Computed values

The (11-20) face of ordered YTe0.5S0.5 (space group R3m, rhombohedral) (9.9 Å thick film) was studied in WC, where its DOS within ~0.2 eV of E_F equals 0.714 states/eV per atom.
Within HSE12s, a neutral Hf antisite on the Al site (site 2 of 2) in Hf2ZrRhAu2Al3 (space group Amm2, orthorhombic) (36 atoms per supercell) is found to have a DOS within ~0.4 eV of E_F of 0.376 states/eV per atom.
La2PdPtSi2 (space group Pc, monoclinic) was studied in MACE-MPA-0 (machine-learned potential), where its formation energy per atom equals -1.1 eV/atom.
Within PET-OMat-S (machine-learned potential), ZrAl2Si (space group I4/mmm, tetragonal) is found to have an elastic constant C44 of 59.87 GPa, a ν_VRH of 0.245, a longitudinal wave velocity of the polycrystalline aggregate of 6.934 km/s, a polycrystalline shear wave velocity of 4.028 km/s and a Debye temperature Θ_D from the average sound velocity of 519.6 K.
Within r2SCAN, LiSbF6 (space group R-3) (remark: doubtful) is found to have a lattice parameter a of 5.086 angstrom. In the lab, it shows a = 5.18, c = 13.6 Å (single crystal, single-crystal XRD).
Within HISS, Pb substituting for Cu in K2CuNbS4 (space group Fddd) (1 in 4) is found to have a calculated max. energy gap near E_F of 1.595 eV, a calculated highest occupied to lowest unoccupied eigenvalue gap of 1.093 eV, a total spin magnetic moment of the cell of 1 Bohr magnetons and a maximum atom-resolved spin moment of 0.214 Bohr magnetons.
The (110) surface of Cu2SnSSe2 (space group Cmc21) (5.9 Å film) was studied in HSE06, where its calculated energy gap equals 1.3 eV.
The (001) face of Ti2NiAs (space group P2_1/m, monoclinic) (13.1 Å thick film) was studied in LDA, where its DOS within ~0.2 eV of E_F equals 1.100 states/eV per atom.
Within optPBE-vdW, the (100) surface of Zr2InAl (space group I4/mmm) (8.6 Å film) is found to have a work function φ of 4.0 eV.
Within HSE06, the (10-10) face of CaIrSn (space group P-62m, hexagonal) (18.6 Å thick film) is found to have a DOS within ~0.2 eV of E_F of 0.317 states/eV per atom.
An As-for-Te substitution (site 6 of 7) in ordered WS0.25Te1.75 (space group Pm, monoclinic) (substituted fraction x = 1/14) was studied in HSE06, where its calculated highest occupied to lowest unoccupied eigenvalue gap equals 0.000 eV.
Neutral interstitial In in Ir4InSe8 (space group I-4m2, tetragonal) (26-atom simulation cell, with respect to the elemental phases) was studied in PBEsol, where its formation energy equals -0.5 eV.
Within r2SCAN, the (110) face of Ta3MoSi2 (space group Fmm2, orthorhombic) (4.3 Å thick film) is found to have an E_surf of 2.4 J/m2.
Within PBEsol, Fe4Co4Pt (space group Imm2) is found to have a V/N of 11 Å^3/atom.
A neutral Sn antisite on the Cu site in Cu4Zn8Sn (space group C2/m, monoclinic) (26 atoms per supercell) was studied in HISS, where its DOS within ~0.4 eV of E_F equals 0.252 states/eV per atom.
A Co-for-Pt substitution in Pt4Cu3Al (space group C2/m, monoclinic) (substituted fraction x = 1/16) was studied in r2SCAN, where its DOS within ~0.4 eV of E_F equals 0.402 states/eV per atom, its electron spin polarization in an energy window around E_F equals -7.09 %, its total spin magnetic moment of the cell equals 2.188 Bohr magnetons and its maximum atom-resolved spin moment equals 2.002 Bohr magnetons.